Calculated properties

formula & space group & case & experiment & functional & remark & result \\
\hline
orthorhombic N$_{3}$Ti$_{4}$ & Cmmm & -1.5% uniaxial strain parallel to [010] & - & HSEsol & - & D(E) averaged from about 0.2 eV below to about 0.2 eV above E$_{F}$ 0.368 states/eV per atom; E(ε) − E(0) 2.534 meV atom⁻¹; σ$_{uniaxial}$ (tensile > 0) -5.119 GPa \\
cubic Ag$_{4}$PdSr & F$\bar{4}$3m & - & - & vdW-DF2 & - & enthalpy of formation -0.29 eV/atom \\
Ni3Sn4 & C2/m & - & volume = 17.86 Å³/atom (diffraction) & DFT-PBEsol & - & V/N 17.5 Å^3/atom \\
Na2SiSeO6 & R3 & - & - & r²SCAN-L & - & V/N 10.6 Å^3/atom \\
trigonal CdHg$_{5}$Te$_{6}$ & P3m1 & uniaxially strained by +1.6% along [0001], zero transverse strain & - & Stillinger-Weber (force field) & without LO-TO splitting & highest-frequency Γ mode without LO–TO splitting 195 1/cm \\
hexagonal InS$_{2}$Sc & P6$_{3}$/mmc & - & - & MACE-MPA-0 (machine-learned potential) & without LO-TO splitting & highest-frequency Γ mode without LO–TO splitting 352 1/cm \\
tetragonal ordered InAs$_{0.75}$Sb$_{0.25}$ & P$\bar{4}$m2 & - & - & MS-B86bl & - & enthalpy of formation -0.19 eV/atom \\
Sr2PtO4 & Cmmm & - & - & r²SCAN+D3(BJ)-ATM & without LO-TO splitting & highest-frequency Γ mode without LO–TO splitting 533 1/cm \\
Al4As3Sb & Pmm2 & +1% biaxial strain in the (001) plane, other dimensions held & - & hybrid DFT (HSE06) & - & calculated direct gap E$_{g}$,dir 1.531 eV \\
TaCuAl & Imma & - & - & DFT (r2SCAN) & - & enthalpy of formation -0.32 eV/atom \\
orthorhombic ordered Ga$_{0.25}$Al$_{0.75}$P$_{0.75}$Sb$_{0.25}$ & Pmm2 & - & - & DFT-PBEsol & - & lowest ω$_{opt}$(Γ) (< 0 if imaginary) 63.14 1/cm \\
trigonal AgLaMgP$_{2}$ & P3m1 & - & - & PBEsol+D3 & - & calculated direct gap E$_{g}$,dir 1.303 eV \\
orthorhombic CuGaMo$_{2}$ & Pmmm & with the lattice vectors of V$_{2}$CuGa & - & hybrid DFT (HSE06) & without LO-TO splitting & highest-frequency Γ mode without LO–TO splitting 322 1/cm \\
rhombohedral Cd$_2$Zn$_2$KAs$_3$ & No. 166 & - & - & hybrid DFT (HSE06) & - & D(E) averaged from about 0.2 eV below to about 0.2 eV above E$_{F}$ 0.031 states/eV per atom \\
trigonal PtTi$_{3}$Zn$_{2}$ & P$\bar{3}$m1 & - & - & PET-OMat-S (machine-learned potential) & - & V/N 15.7 Å^3/atom \\
rhombohedral HfO$_{3}$Sn & R3m & - & - & WC & - & conduction-band effective mass 0.38 m_0 \\
trigonal Al$_{5}$InP$_{4}$Sb$_{2}$ & P3m1 & - & - & PET-MAD-S 1.6 (machine-learned potential) & - & Voigt–Reuss–Hill shear modulus 33.38 GPa; Hill Young's modulus E$_{H}$ 85.75 GPa; second-order elastic constant C$_{11}$ 111.0 GPa; second-order elastic constant C$_{12}$ 42.80 GPa; second-order elastic constant C$_{13}$ 38.16 GPa; second-order elastic constant C$_{33}$ 138.2 GPa \\
tetragonal Cs$_2$NaAsBr$_5$Cl & I4mm & - & - & r²SCAN-L & - & V/N 33.0 Å^3/atom \\
monoclinic CaO$_{5}$Ti$_{2}$ & C2 & - & - & r²SCAN+rVV10 & - & calculated direct gap E$_{g}$,dir 3.153 eV \\
rhombohedral ClPSr$_{2}$ & R$\bar{3}$m & - & - & DFT-PBEsol & - & static dielectric constant ε$_{0}$ 13.7 \\
tetragonal BeSe$_{2}$Zn & P$\bar{4}$m2 & +1% uniaxial strain parallel to [001] & - & PBEsol on HSE06 bands with spin–orbit coupling & - & 300 K electron mobility averaged over x, y and z 409.4 cm²/Vs; electron mobility μ$_{e}$ in the loading direction at T = 300 K 340.5 cm²/Vs; μ$_{n}$ (⊥ stress, avg., 300 K) 443.8 cm²/Vs; 300 K hole mobility μ$_{p}$, avg. over crystal directions 128.3 cm²/Vs; hole mobility parallel to the applied stress at 300 K 105.3 cm²/Vs; average hole mobility perpendicular to the stress at 300 K 139.9 cm²/Vs \\
rhombohedral Ag$_{2}$Cl$_{6}$PbSr & R$\bar{3}$ & +1.5% uniaxial strain parallel to [1$\bar{1}$00] & - & hybrid DFT (HSE06) & - & V/N 30.2 Å^3/atom \\
orthorhombic BiInO$_{4}$ & Cmmm & - & - & DFT (r2SCAN) & - & unit cell dimension a 6.794 Å; b lattice parameter 7.052 Å; cell parameter along the c axis 3.346 Å; theoretical density 8.033 g/cm3; mean distance to the closest neighbouring atom 2.102 Å; mean interatomic distance between bismuth and its 6 nearest neighbouring atoms 2.117 Å \\
cubic CoNSc$_{3}$ & Pm$\bar{3}$m & - & - & DFT (r2SCAN) & doubtful & D(E) averaged from about 0.2 eV below to about 0.2 eV above E$_{F}$ 0.878 states/eV per atom \\